HSE06 predicts that the (10-10) surface of SrRh2 in P63/mmc (14.0 Å film) has a calculated energy gap of 0.00 eV. In experiments on bulk SrRh2 (Fd-3m), the band gap is 0 eV (a metal, no gap).

HISS+SOC gives a (110)-oriented V$_{2}$WRh surface in P4/mmm (8.6 Å thick film) a calculated energy gap of 0.00 eV.

HSE06 gives a (100)-oriented Zr$_{4}$N$_{5}$ surface in I4/m (14.4 Å thick film) a calculated energy gap of 0.00 eV.

PBEsol gives a (100)-oriented Ta$_{3}$W$_{2}$Mo$_{3}$ surface in Immm (8.0 Å thick film) a calculated energy gap of 0.00 eV.

HSE06 predicts that a (001) film of NbGe (about 10 Å thick, with Ta for the outermost Nb) has a calculated energy gap of 0.00 eV.

HSE06 predicts that Ti$_{2}$NbIn in Cmcm has a calculated energy gap of 0.00 eV.

HSE06 predicts that a (110)-oriented Ca$_{2}$Ti$_{3}$O$_{8}$ surface in C2/m (5.2 Å thick film) has a calculated energy gap of 4.62 eV.

HSE06 predicts that a (11$\bar{2}$0)-oriented Hf$_{3}$N surface in P6$_{3}$22 (8.3 Å thick film) has a calculated energy gap of 0.00 eV.

PBEsol predicts that Sc2AuAg3 in P4mm has a calculated energy gap of 0.00 eV.

r2SCAN+rVV10 gives CoSeS in P3m1 a calculated energy gap of 0.00 eV.

PBEsol+D3(BJ) predicts that ordered Mg$_{0.25}$Hg$_{0.25}$Zn$_{0.5}$Se$_{0.75}$S$_{0.25}$ in Cm has a calculated energy gap of 0.79 eV.

HISS gives a (001)-oriented Rb$_{2}$PdH$_{2}$ surface in I4/mmm (6.3 Å thick film) a calculated energy gap of 1.73 eV.

PBEsol predicts that a (100)-oriented IrPdGe$_{2}$ surface in Pmn2$_{1}$ (5.4 Å thick film) has a calculated energy gap of 0.00 eV.

optPBE-vdW gives IrNi2Sb6 in P-31m a calculated energy gap of 0.00 eV.

HISS gives Ca$_{2}$AgCu$_{2}$ in C2/c a calculated energy gap of 0.00 eV.

HSE06 gives a (110)-oriented K$_{3}$BiO$_{4}$ surface in P$\bar{1}$ (7.6 Å thick film) a calculated energy gap of 2.81 eV.